First-principles data

When GaInPSb (space group Pmm2, orthorhombic) is calculated with AM05 (remark: doubtful: it includes the strain energy of another functional's geometry), the enthalpy of formation is -0.13 eV per atom. We ran GFN1-xTB (tight binding) on LiPt7 (space group Fm-3m, cubic) (using the Pt7Cu cell parameters) and found that its Hill shear modulus is 16.67 GPa, its E_Hill is 47.97 GPa, its stiffness matrix element C11 is 165.0 GPa, its stiffness matrix element C12 is 114.5 GPa, its stiffness matrix element C44 is 12.54 GPa and its νH is 0.439. When Tl2SnSe3 (space group P-1) (on the lattice of K2SnSe3) is calculated with LDA, the effective mass of electrons is 0.43 m_e. In the lab, unstrained NaO3Ta (Pnma) shows a volume of 11.74 Å³/atom (diffraction). When orthorhombic NaO3Ta (space group Pnma, orthorhombic) ([001] axis strained uniaxially by -1%) is calculated with PET-OMat-S (machine-learned potential), the atomic volume is 12.1 Å³/atom. When NbO4V (space group P2_1/c, monoclinic) (FM ordering) is calculated with PW91, the N(E) within ~0.4 eV of EF is 0.422 states/eV per atom, the electron spin polarization in an energy window around EF is 82.73 % and the largest atomic spin magnetic moment is 1.514 μ_B. When PtPd2NiSi4 (space group Pm) is calculated with GGA-PBEsol, the shortest Ni–neighbor distance in the first coordination shell is 2.346 Å and the maximum distance from Ni to its first-shell neighbors is 2.824 Å. We ran WC+SOC on PbF2 (space group Fm-3m) (+1.2% biaxial strain in the (001) plane) and found that its effective mass of electrons is 0.76 m_e. We ran r²SCAN on Hf2O9Pb3Sn (space group Pm, monoclinic) and found that its hole eff. mass (directional harmonic avg.) is 0.770 m_e. When a 2D slab of GeSe2Sn is calculated with rev-vdW-DF2 (remark: doubtful: the k-points may have missed a band edge, or a crossing of bands), the ionization potential is 4.96 eV. When 1T-HfSe2 (space group P-3m1) is calculated with LDA, the lowest zone-center optical phonon frequency (negative if imaginary) is 101.2 1/cm. When CdSSeZn (space group P3m1, trigonal) (at a pressure of 1 GPa) is calculated with LDA, the lowest zone-center optical phonon frequency (negative if imaginary) is 29.94 1/cm. We ran GGA-PBE on InMn2NaTe4 (space group I-42m, tetragonal) ([110] axis strained uniaxially by +3%) (remark: doubtful) and found that its hole eff. mass (directional harmonic avg.) is 1.664 m_e. When O2V (space group P4_2/mnm, tetragonal) (using the NbO2 cell parameters) is calculated with GGA-PBEsol, the N(E) within ~0.2 eV of EF is 0.666 states/eV per atom, the electron spin polarization in an energy window around EF is 98.60 % and the largest atomic spin magnetic moment is 1.092 μ_B. When In2AsSb (space group P4/mmm) is calculated with GGA-PBE, the enthalpy of formation is 0.02 eV per atom. When a 2D slab of Pt2S6W is calculated with RPBE, the N(E) within ~0.2 eV of EF is 0.624 states/eV per atom. When BaO2S2SrZn2 (space group Amm2, orthorhombic) ((001) plane strained biaxially by -2.25%) is calculated with PET-OMat-S+D3(BJ) (machine-learned potential), the energy relative to the unstrained structure is 8.040 meV atom⁻¹ and the average in-plane stress (tensile positive) is -3.251 GPa.